First-principles data

Q: What does GGA-PBEsol give for Cu5CoS8 [R-3m]?
A: The volume per atom is 15.6 Å^3/atom.

Task: estimate the GGA-PBEsol result for SrCu2O3 [Cmmm].
Answer: volume per atom 13.1 Å^3/atom

Q: What does PBE+D3(BJ) give for Ta2PdS6 [C2/m]?
A: The volume per atom is 18.7 Å^3/atom.
Measurements on Ta2PdS6 (C2/m) find a volume of 19.25 Å³/atom (diffraction).

Task: estimate the MACE-MPA-0 (machine-learned potential) result for TiZrSe3S [Amm2].
Answer: volume per atom 24.1 Å^3/atom

Task: estimate the SevenNet-l3i5+D3(BJ) (machine-learned potential) result for In2Si2O7 [C2/m].
Answer: volume per atom 12.2 Å^3/atom
Experimentally, it has a volume of 11.89 Å³/atom (300 K, diffraction).

Task: estimate the PET-MAD-S 1.6 (machine-learned potential) result for K2Au2GeSe4 [Fddd].
Answer: volume per atom 28.5 Å^3/atom

Task: estimate the PET-MAD-S 1.6 (machine-learned potential) result for MoO3 [P6/mmm].
Answer: volume per atom 14.9 Å^3/atom
Measurements on MoO3 (Pnma) find a volume of 12.68 Å³/atom (diffraction).

Task: estimate the MACE-MPA-0 (machine-learned potential) result for AlBSbP [I212121].
Answer: volume per atom 19.4 Å^3/atom

Task: estimate the SevenNet-l3i5 (machine-learned potential) result for Ag4OF [P2/m].
Answer: volume per atom 15.3 Å^3/atom

Task: estimate the r²SCAN result for zinc-blende AlP [F-43m].
Answer: volume per atom 20.5 Å^3/atom

Q: What does GGA-PBEsol give for VNb2C3 [Immm]?
A: The volume per atom is 10.3 Å^3/atom.

Q: What does rev-vdW-DF2 give for GeSb2S2Te2 [R3m]?
A: The volume per atom is 26.9 Å^3/atom.

Q: What does SevenNet-0 (machine-learned potential) give for rock-salt SnSe?
A: The volume per atom is 27.8 Å^3/atom.
In the lab, it shows a volume of 27.27 Å³/atom (diffraction).

Task: estimate the GGA-PBEsol result for Pd4Se3O [I-42m].
Answer: volume per atom 18.4 Å^3/atom

Task: estimate the PET-OMat-S (machine-learned potential) result for Ga2Al2P3As [Cm].
Answer: volume per atom 21.5 Å^3/atom

Task: estimate the MACE-MPA-0 (machine-learned potential) result for ordered Hf0.25Zr0.75O2 [I-42m].
Answer: volume per atom 11.7 Å^3/atom